Computed values

We ran PBEsol on ordered AgBr₀.₂₅Cl₀.₇₅ (Pm3̄m, #221) and found that its B_0 is 56 GPa. When tetragonal BaO₂ (I4/mmm, #139) (strained +1.5% in shear between [110] and [001]) is calculated with r²SCAN, the mean nearest-neighbour (NN) spacing is 1.889 Å and the maximum first-shell bond length around barium is 2.795 Å. We ran PBEsol on AsNaZn (P4/nmm, #129) (remark: without LO-TO splitting) and found that its ω_max(Γ) is 227 cm⁻¹. When unstrained O2Sn (P42/mnm) is measured, the shear modulus is 101 GPa (single crystal, Voigt-Reuss-Hill average of ultrasonic elastic constants), the Young's modulus is 263 GPa (298 K), the C11 is 262 GPa (single crystal, ultrasonic pulse superposition) and the C12 is 177.2 GPa (single crystal). When unstrained O2Sn (cassiterite (rutile structure), P42/mnm) is measured, the C13 is 155.5 GPa (298 K). We ran PBEsol on rutile O₂Sn (P4₂/mnm, #136) (under biaxial strain of -1% in the (001) plane) and found that its G_VRH is 88.75 GPa, its E_Hill is 232.8 GPa, its c11 is 244.1 GPa, its c12 is 181.6 GPa and its c13 is 155.6 GPa. When TiNbWAl5 (P4/mmm) is calculated with revTPSS, the mean density of states in a window of roughly ±0.2 eV centred on E_F is 0.503 states/eV per atom. When OsSi (P2₁3, #198) (constrained to the CoSi lattice) is calculated with PET-OMAD-S (machine-learned potential) (remark: without LO-TO splitting), the ω_max(Γ) is 595 cm⁻¹. We ran PBE on ordered K₀.₂₅Li₀.₇₅Br (Pm3̄m, #221) and found that its direction-averaged optical dielectric constant is 3.039, its direction-averaged n(0) is 1.743 and its birefringence (n_e − n_o) is 0.000. In experiments on Nb (Im-3m) at ambient pressure, the resistivity is 15.2 μΩ cm (273 K). We ran PBEsol on Nb (at a pressure of 15 GPa) (remark: doubtful) and found that its electron-phonon resistivity at 300 K is 13.9 μΩ-cm. Experimentally, TaN (ε, hexagonal B35) at ambient pressure has a band gap of 0 eV (a metal, no gap). We ran MS2 on θ-TaN (P-6m2) (at 3 GPa) and found that its computed VBM–CBM gap is 0.00 eV. When Al₂S₃ (Cc, #9) is calculated with PET-OMAD-S (machine-learned potential), the B_0 is 34 GPa. We ran PBE+D3(BJ) on B₂NP (Amm2, #38) (remark: doubtful: the gap is so narrow that the bands may be inverted) and found that its hole eff. mass (directional harmonic avg.) is 0.254 mₑ. We ran PW91 on RuTi (Pm3̄m, #221) (constrained to the RuAl lattice) and found that its B_0 is 295 GPa.